α-NbPd3, at 2 gigapascals
functional: AM05
volume: 15 Å³ per atom
experiment: NbPd3 (I4/mmm) at ambient pressure: volume 14.90 Å³/atom (diffraction)

LaLuCu2Ni2 (P-3m1)
functional: PBEsol
density of states within about 0.2 eV of the Fermi level: 0.620 states/eV per atom

ordered K0.5Na0.5CuTe0.5Se0.5 (P-3m1, #164)
functional: HSEsol
computed smallest direct gap: 0.768 eV

MnMo7 (P4/mmm, #123), +1.6% (100) biaxial strain
functional: WC
density of states within about 0.2 eV of the Fermi level: 0.858 states/eV per atom
spin polarisation near the Fermi level: 33.68 %
largest spin moment on one atom: 1.817 μB